DFT results

[r²SCAN] MgCoAs in P4/nmm: average volume per atom = 15.3 Å^3/atom
[r2SCAN+rVV10] Li₄Sr₃Ge₄ in Immm: average volume per atom = 22.9 Å^3/atom
[r²SCAN] chromium(III) phosphide in P6̄m2: average volume per atom = 12.1 Å^3/atom [experiment: CrP (Pnma): volume 12.47 Å³/atom (diffraction)]
[GGA-PBEsol] Pt₄Al₅Si₃ in P4̄2m: average volume per atom = 16.4 Å^3/atom
[r²SCAN] CsAgPb₃ in I4mm: average volume per atom = 34.0 Å^3/atom
[r²SCAN] LuPtSi in I4₁md: average volume per atom = 19.2 Å^3/atom
[r²SCAN] YSnP₂ in P4/mmm: average volume per atom = 22.6 Å^3/atom
[r²SCAN] Nb₂Sn in I4/mmm: average volume per atom = 19.2 Å^3/atom